As measured, SnNi3 (LT, P63/mmc) has a formation enthalpy of -99.6 kJ/mol (298 K, nominal composition Ni0.74Sn0.26, tin solution calorimetry). Within optB88-vdW, intermetallic SnNi3 (I4/mmm) (remark: doubtful: it includes the strain energy of another functional's geometry) is found to have a formation energy of -0.1 eV/atom.

As measured, unstrained Sb2S3 (orthorhombic, Pnma) has a band gap of 1.7 eV (300 K). stibnite antimony trisulfide (Pnma) (+1.5% strain applied along the [001] axis) was studied in sX-LDA, where its theoretical band gap equals 1.5 eV.

intermetallic Rh4CoAl5 (P4/mmm) was studied in DFT-PBEsol, where its formation energy equals -1.0 eV/atom.

Co2CrGaO6 (cobalt chromium gallium oxide) (R3) (+1.6% biaxial strain in (0001), no Poisson relaxation) was studied in DFT-PBEsol, where its net magnetic moment equals 0.3 μB/atom.

Within HLE17, Cs6TaNbSe8 (cesium tantalum niobium selenide) (P-43m) is found to have a mean electron effective mass of 1.67 m_e.

Within DFT-r2SCAN, CuMnO2 (copper manganese oxide) (P-1) is found to have a mean electron effective mass of 1.03 m_e.

As measured, PdSe2 (Pbca) at ambient pressure has a volume of 21.20 Å³/atom (diffraction). Within DFT-PBEsol, PdSe2 (Pa-3) (at 10 GPa) is found to have a volume of 18 Å³/atom.

In experiments on MnRh (tetragonal CuAu (L1_0) type, P4/mmm), the ordered moment is 2.3 μB (for Mn, 77 K, neutron diffraction). MnRh (Pm-3m) was studied in optB88-vdW, where its density of states within about 0.2 eV of the Fermi level equals 0.772 states/eV per atom, its mean Fermi velocity equals 3.998 10⁵ m/s, its spin polarisation near the Fermi level equals 75.34 % and its largest spin moment on one atom equals 3.371 μB.

Within PET-OMAD-S (machine-learned potential), intermetallic CuPdAu7 (P-31m) is found to have a transverse speed of sound in a polycrystal of 1.261 km/s and an elastic Debye temperature of 168.7 K.

HfZr2Ti2O10 (hafnium zirconium titanium oxide) (R3m) was studied in DFT-r2SCAN, where its lattice constant a equals 3.539 Å, its lattice constant c equals 42.48 Å, its density equals 6.669 g/cm³, its mean distance to the nearest neighbour equals 2.098 Å, its shortest distance from Ti to its first shell of neighbours equals 1.962 Å and its longest distance from Ti to its first shell of neighbours equals 2.136 Å.

Within DFT-HSE06, intermetallic MnIr3 (Cmcm) (remark: doubtful: it includes the strain energy of another functional's geometry) is found to have a formation energy of -0.1 eV/atom.

Rh2PbAs (Pmc21) was studied in TM, where its theoretical band gap equals 0.0 eV.